Calculated properties

Q: What does DFT (r2SCAN) give for the (011) surface of AlCa2PN4 [Pmmn]?
A: The specific surface energy is 1.2 J/m².

Q: What does r2SCAN+U give for CeNiB2O6 [R-3]?
A: The net magnetization is 0.0 μB per atom.

Q: What does G0W0 with spin-orbit coupling give for chalcopyrite cadmium silicon arsenide [I-42d]?
A: The computed E_g is 1.4 eV.
In the lab, it shows a band gap of 1.55 eV (chalcopyrite, at Γ).

Task: estimate the hybrid DFT (HSE06) result for ZnCa2Te2S [Cmc21].
Answer: computed direct gap E_g^dir 2.76 eV, ρ 4.10 g cm⁻³ and energy above the convex hull of competing phases 114 meV atom⁻¹

Task: estimate the r2SCAN with the coupling to phonons result for Ga3Cu [Immm].
Answer: r2SCAN Sommerfeld coefficient 4.73 mJ/(mol K²)

Q: What does r2SCAN+rVV10 give for In2Mg3Se6 [R-3m]?
A: The ΔH_f is -1.1 eV atom⁻¹.

Q: What does DFT (PBEsol) give for Ti4AlC2 [Cmcm]?
A: The volume per atom is 13 Å³ per atom.

Q: What does DFT (r2SCAN) give for CdAs2 (cadmium diarsenide) [I4122]?
A: The shear modulus of elasticity is 22 GPa and the tensile modulus is 56 GPa.

Task: estimate the DFT (r2SCAN) result for Sc3GeN2 [P-3m1].
Answer: net magnetization 0.0 μB per atom

Q: What does HSE06 with spin-orbit coupling give for ScAsTe [Pnma]?
A: The HSE06+SOC band gap is 0.45 eV and the signed inversion gap at the HSE06 level (positive if normal, negative if inverted) is 0.55 eV.

Q: What does AMSET (on HSE06's bands) give for YBiSe3 [R3m] (wavelength: 850, thickness: 1500, diameter: 30, bias: 3, gap: HSE06, bands: hse06, hole mobility: 10, shift: 0.45) (remark: with an input set by hand)?
A: The photodiode electron mobility μ_n is 30.2 cm2/V·s.

Task: estimate the evGW0 from r2SCAN result for Zn3MgTe4 [I-42m].
Answer: lowest direct quasiparticle bandgap at the evGW₀ level 2.91 eV
Experimentally, Zn3MgTe4 (alloy, F-43m) has a band gap of 2.4 eV (UV-vis-NIR transmittance).

Q: What does DD-r2SCANH with spin-orbit coupling give for spinel magnesium orthogermanate?
A: The computed E_g is 7.3 eV.
As measured, Mg2GeO4 (spinel, Fd-3m) has an optical gap of 5.1 eV (film, spectroscopic ellipsometry).

Q: What does DFT (r2SCAN) give for NbAs [I41md]?
A: The ΔH_f is -0.8 eV atom⁻¹.

Q: What does Boltzmann equation in r2SCAN+U give for Rb2Tl2V2O7 [P-3m1]?
A: The r2SCAN+U BTE mode-averaged phonon linewidth normalized by frequency at 300 K is 8.45 %.

Task: estimate the DFT (r2SCAN) result for Na6ScTa3Si6O24 [P1].
Answer: ρ 4.14 g cm⁻³, energy above the convex hull of competing phases 31 meV atom⁻¹ and atomization energy per atom 6.18 eV atom⁻¹